Simulation summary

crystal	symmetry	system	theory	result	measured
Ga5AlP2Sb4	P3m1	-	r²SCAN	cell parameter a 4.189 Å; cell length c 20.54 Å; mass density 4.920 g/cm3; mean nearest-neighbor separation 2.516 Å	-
orthorhombic BeZn4Se3Te2	Imm2	uniaxial strain ∥ [010]: -1%	r²SCAN	cell parameter a 4.066 Å; b-axis length 4.035 Å; cell length c 28.90 Å; mass density 5.342 g/cm3; mean nearest-neighbor separation 2.462 Å; distance from zinc to the closest atom in its first coordination shell 2.458 Å	-
monoclinic AgCNS	-	at 8 GPa	GGA-PBEsol	cell parameter a 7.750 Å; b-axis length 7.513 Å; cell length c 7.767 Å; mass density 4.877 g/cm3; mean nearest-neighbor separation 1.514 Å; distance from carbon to the closest atom in its first coordination shell 1.169 Å	AgCNS (C2/c): a = 8.774, b = 7.972, c = 8.182 Å (X-ray diffraction, on the paper's own axes); AgCNS (C2/c) at ambient pressure: density 3.746 g/cm³
trigonal ScLaPt2Al2	P-3m1	at 8 GPa	r²SCAN	cell parameter a 4.396 Å; cell length c 6.769 Å; mass density 9.204 g/cm3; mean nearest-neighbor separation 2.706 Å; distance from lanthanum to the closest atom in its first coordination shell 3.226 Å; maximum distance from La to its first-shell neighbors 3.384 Å	-
CuAu-type NiPt	-	-	r²SCAN	cell parameter a 2.706 Å; cell length c 3.582 Å; mass density 16.06 g/cm3; mean nearest-neighbor separation 2.621 Å	-
orthorhombic WO3	Pbcm	uniaxial strain ∥ [100]: +0.75%	HSE	cell parameter a 3.930 Å; b-axis length 7.635 Å; cell length c 7.420 Å; mass density 6.916 g/cm3; mean nearest-neighbor separation 1.785 Å; distance from oxygen to the closest atom in its first coordination shell 1.741 Å	unstrained WO3 (P21/c): density 7.16 g/cm³ (crystalline, approximate)
cubic Ag3AsSe4	P-43m	(111) in-plane biaxial strain of -0.8%	r²SCAN	cell parameter a 5.925 Å; mass density 5.704 g/cm3; mean nearest-neighbor separation 2.479 Å; distance from arsenic to the closest atom in its first coordination shell 2.390 Å; maximum distance from As to its first-shell neighbors 2.394 Å; strain along the (111) plane normal 0.927 %	-
SrAg5	P6/mmm	+3% biaxial strain in the (11-20) plane	r²SCAN	cell parameter a 5.778 Å; cell length c 4.766 Å; mass density 7.787 g/cm3; mean nearest-neighbor separation 2.903 Å; distance from silver to the closest atom in its first coordination shell 2.764 Å; maximum distance from Ag to its first-shell neighbors 2.945 Å	unstrained SrAg5 (hexagonal, P6/mmm): a = 5.67, c = 4.62 Å (x-ray diffraction), density 8.16 g/cm³
Rb2ZnGeSe4	I-42m	-	HSE	cell parameter a 8.357 Å; cell length c 6.658 Å; mass density 4.462 g/cm3; mean nearest-neighbor separation 2.635 Å	-
K2CoF2Br2	C2/m	-1% biaxial strain in the (001) plane	HSE	cell parameter a 12.63 Å; b-axis length 3.986 Å; cell length c 7.476 Å; mass density 3.442 g/cm3; mean nearest-neighbor separation 2.339 Å; distance from fluorine to the closest atom in its first coordination shell 1.920 Å	-
rhombohedral ordered Cs1.5Na1.5As	R-3m	-	HSE	cell parameter a 6.754 Å; cell length c 24.93 Å; mass density 3.124 g/cm3; mean nearest-neighbor separation 3.199 Å; average distance from Cs to its 13 nearest neighbors 4.194 Å	-
Ca3SbBrCl2	P4/mmm	-	r²SCAN	cell parameter a 6.038 Å; cell length c 5.931 Å; mass density 3.016 g/cm3; mean nearest-neighbor separation 2.973 Å	-